Simulation summary

We ran PBEsol on Ta3W2Ru (P4/mmm) and found that its density of states within about 0.4 eV of the Fermi level is 0.544 states/eV per atom. We ran PBEsol on a neutral tellurium-site vacancy (next to 3 Pb) in a sheet of ZnPbTe2 (36-atom cell) (remark: doubtful) and found that its ionization potential is 5.1 eV. When Zn2Hg2S2TeSe (Cm, No. 8) is calculated with Stillinger-Weber (force field), the volume is 25 Å³ per atom. When I substituting for S (3-fold site) in Ag2Cr2SiS6 (C2/m) (1 in 18) is calculated with HSE06 (remark: not the ground state; doubtful: it includes the strain energy of another functional's geometry), the substitution energy is 1.3 eV. We ran r2SCAN on a (110)-oriented surface of AgNiSc2 (P4/mmm, No. 123) (9.0 Å film) and found that its surface energy is 1.2 J/m². We ran PBEsol+DMFT on a neutral potassium-site vacancy (site 2 of 2) in FeTa2K3O9 (P-3m1, No. 164) (30-atom cell) and found that its largest lasting moment of a d shell in the paramagnet is 2.778 μB and its largest instantaneous moment of a d shell is 3.062 μB. We ran PBEsol on SnVS4 (P21/c, No. 14) and found that its density of states within about 0.4 eV of the Fermi level is 0.500 states/eV per atom, its spin polarisation near the Fermi level is 25.04 % and its largest spin moment on one atom is 1.143 μB. When a neutral Pd vacancy (site 1 of 3) in ScPd5In4 (P4/mmm) (40-atom cell, from the pure elements) is calculated with MACE-MPA-0 (machine-learned potential), the defect formation energy is 0.9 eV. When MoNaKO2F4 (P4/nmm, No. 129) is calculated with BEEF-vdW (remark: doubtful: it includes the strain energy of another functional's geometry), the energy of formation is -2.5 eV per atom. We ran r2SCAN on delafossite CoPdO2 and found that its lattice constant a is 2.830 Å, its lattice constant c is 17.77 Å, its density is 7.977 g/cm³, its mean distance to the nearest neighbour is 1.922 Å and its mean distance from Co to its 6 nearest neighbours is 1.897 Å. Measurements on CoPdO2 (R-3m) find a = 2.831, c = 17.746 Å (delafossite 3R, hexagonal setting, powder X-ray diffraction). We ran HSE06 on Al substituting for Pt in CaPtGe (Imm2) (1 in 8) and found that its density of states within about 0.4 eV of the Fermi level is 0.232 states/eV per atom. We ran PET-MAD-S 1.6 (machine-learned potential) on Si substituting for Al in LaGaAl (P63/mmc) (1 in 8) and found that its substitution energy is -0.4 eV. We ran r2SCAN on a thin (100)-oriented layer of NiCaCN (about 9 Å thick (on the ordered crystal's own axes), with Pb for the outermost Ca) and found that its work function is 3.9 eV. When a sheet of MnS2 (P-3m1) (3 layers) is calculated with SCAN+rVV10, the net moment is 1.0 μB per atom. When CoUPbBaO6 (F-43m, No. 216) is calculated with CHGNet 0.3.0 (machine-learned potential), the volume is 15 Å³ per atom. We ran PBEsol on a (010)-oriented surface of FeNb8 (Fmmm, No. 69) (14.5 Å film) and found that its work function is 4.0 eV. We ran r2SCAN on Ba2CdAsBi (Cmc21, No. 36) (remark: doubtful: the gap is so narrow that the bands may be inverted) and found that its mean electron mass is 0.10 electron masses. When neutral hydrogen in an interstitial position in BeSe (P4/nmm, No. 129) (64-atom cell) is calculated with r2SCAN+rVV10, the calculated widest gap near the Fermi level is 2.317 eV and the calculated gap between filled and empty levels is 2.317 eV. When undoped BeSe (F-43m) is measured, the band gap is 4.0 eV. We ran HSE06 on a (001)-oriented surface of CdRb2O2 (Pbcn, No. 60) (9.4 Å film) and found that its electron affinity is 1.6 eV. When Ga2Al4FeY2 (I4/mmm, No. 139) is calculated with PBEsol, the net moment is 0.1 μB per atom. We ran HSE06 on neutral hydrogen in an interstitial position in Pd6TaCa (P4/mmm, No. 123) (32-atom cell) (remark: doubtful) and found that its density of states within about 0.4 eV of the Fermi level is 0.141 states/eV per atom. We ran HISS on a (010)-oriented surface of VNbC (C2/m, No. 12) (6.0 Å film) and found that its calculated band gap is 0.0 eV. We ran WC on a thin (110)-oriented layer of Cu2RhMg3 (about 9 Å thick, with Ag for the outermost Mg) and found that its work function is 4.7 eV. We ran r2SCAN on neutral nitrogen in an interstitial position in PdPt2V (P4/mmm, No. 123) (32-atom cell, from the pure elements) and found that its defect formation energy is 1.7 eV. When the (010) surface of Rb4Au2O (C2/m) (6.5 Å film) is calculated with HSE06, the calculated smallest direct gap is 2.036 eV. When a (100)-oriented surface of AlGa2P3 (C2, No. 5) (17.3 Å film) is calculated with r2SCAN, the electron affinity is 4.2 eV. When a (001)-oriented surface of TiHfGe (I4/mmm, No. 139) (7.4 Å film) is calculated with PBEsol, the work function is 3.4 eV. When a neutral oxygen-site vacancy (site 3 of 8) in Nb2AlScO8 (Cm, No. 8) (36-atom cell, from the pure elements) is calculated with PBEsol, the defect formation energy is 6.2 eV. When a (001)-oriented surface of VP4 (C2/m, No. 12) (4.9 Å film) is calculated with MACE-MPA-0 (machine-learned potential), the surface energy is 1.5 J/m². When Al3V2 (Cmcm, No. 63) is calculated with PET-MAD-S 1.6 (machine-learned potential), the highest zone-centre vibration of the computed cell is 457.3 cm⁻¹. When Nb25La2C27 (Immm, No. 71) (close pair) is calculated with r2SCAN, the density of states within about 0.4 eV of the Fermi level is 0.342 states/eV per atom. We ran N12 on a (001)-oriented surface of FeSi-type GaPd (7.3 Å film) and found that its density of states within about 0.2 eV of the Fermi level is 0.326 states/eV per atom.